| Crystal | Symmetry | System | Functional | Remark | Result | experiment |
|---|---|---|---|---|---|---|
| L12 LaPd3 | Pm-3m | - | DFT-PBE | doubtful | electronic DOS in a window of about ±0.2 eV centered on the Fermi energy 0.254 states/eV per atom | - |
| CdPtAs2 | R3m | on the lattice of MgPtAs2 | DFT-PBEsol | - | electronic DOS in a window of about ±0.2 eV centered on the Fermi energy 0.543 states/eV per atom; mean carrier speed at the Fermi energy 5.946 10⁵ m/s | - |
| Al4TeSeS2 | Fmm2 | - | SCAN | - | electronic DOS in a window of about ±0.2 eV centered on the Fermi energy 0.095 states/eV per atom | - |
| B2 ZrOs | - | - | vdW-DF-cx | - | electronic DOS in a window of about ±0.2 eV centered on the Fermi energy 0.207 states/eV per atom; mean carrier speed at the Fermi energy 9.307 10⁵ m/s | - |
| hcp Cu | P63/mmc | +0.75% biaxial strain in the (10-10) plane | PW91 | - | electronic DOS in a window of about ±0.2 eV centered on the Fermi energy 0.321 states/eV per atom; mean carrier speed at the Fermi energy 9.815 10⁵ m/s | - |
| TaRu3 | Pm-3m | - | SCAN | - | electronic DOS in a window of about ±0.2 eV centered on the Fermi energy 1.091 states/eV per atom; mean carrier speed at the Fermi energy 4.854 10⁵ m/s | - |
| rock-salt CdTe | Fm-3m | - | DFT-PBEsol | - | electronic DOS in a window of about ±0.2 eV centered on the Fermi energy 0.442 states/eV per atom; mean carrier speed at the Fermi energy 5.990 10⁵ m/s | - |
| Al | - | at a pressure of 8 GPa | DFT-r2SCAN | - | electronic DOS in a window of about ±0.2 eV centered on the Fermi energy 0.326 states/eV per atom; mean carrier speed at the Fermi energy 15.50 10⁵ m/s; direction-averaged ωp 12.40 eV; direction-averaged ρλ 5.461 10⁻¹⁶ Ω m² | Al (Fm-3m) at ambient pressure: plasma energy = 14.8 eV, product of resistivity and mean free path = 7.6 10⁻¹⁶ Ω m² (single crystal, by Fuchs' model, residual resistivity against thickness) |
| HfTaC2 | P4/mmm | - | DFT-PBEsol | - | electronic DOS in a window of about ±0.2 eV centered on the Fermi energy 0.267 states/eV per atom; mean carrier speed at the Fermi energy 8.006 10⁵ m/s; Voigt–Reuss–Hill shear modulus 216.0 GPa; Hill-averaged Young's modulus 522.8 GPa; second-order elastic constant C11 570.7 GPa; second-order elastic constant C12 202.9 GPa | HfTaC2 (alloy, Fm-3m): Young's modulus = 523.8 GPa |
| L10 FePt | - | at a pressure of 1.5 GPa | SCAN | - | electronic DOS in a window of about ±0.2 eV centered on the Fermi energy 0.614 states/eV per atom; mean carrier speed at the Fermi energy 5.409 10⁵ m/s; near-EF spin polarization -54.48 %; highest spin moment of any atom 3.261 Bohr magnetons | FePt (P4/mmm): ordered moment = 2.8 μB (for Fe, by neutron diffraction, on a bulk sample) |
| ErGa2 | P6/mmm | +1% (10-10) biaxial strain | SCAN | - | electronic DOS in a window of about ±0.2 eV centered on the Fermi energy 0.809 states/eV per atom; mean carrier speed at the Fermi energy 3.587 10⁵ m/s; near-EF spin polarization -55.96 %; highest spin moment of any atom 2.977 Bohr magnetons | - |
| NbSSe | R3m | - | GFN1-xTB (tight binding) | - | electronic DOS in a window of about ±0.2 eV centered on the Fermi energy 1.460 states/eV per atom; mean carrier speed at the Fermi energy 1.210 10⁵ m/s | - |
| PtPdIn2 | C2/m | constrained to the PtPdCd2 lattice | DFT-PBE | - | electronic DOS in a window of about ±0.2 eV centered on the Fermi energy 0.307 states/eV per atom; mean carrier speed at the Fermi energy 9.149 10⁵ m/s | - |
| TaWS2Se2 | P3m1 | - | PBE+D3(BJ) | - | electronic DOS in a window of about ±0.2 eV centered on the Fermi energy 0.429 states/eV per atom | - |
| Ti6InAlC2 | P4/mmm | +4.5% shear strain between [001] and [100] | DFT-PBE | - | electronic DOS in a window of about ±0.2 eV centered on the Fermi energy 0.644 states/eV per atom | - |
| ZrTaNb2N4 | P4/mmm | constrained to the TiTaNb2N4 lattice | DFT-PBE | - | electronic DOS in a window of about ±0.2 eV centered on the Fermi energy 0.413 states/eV per atom | - |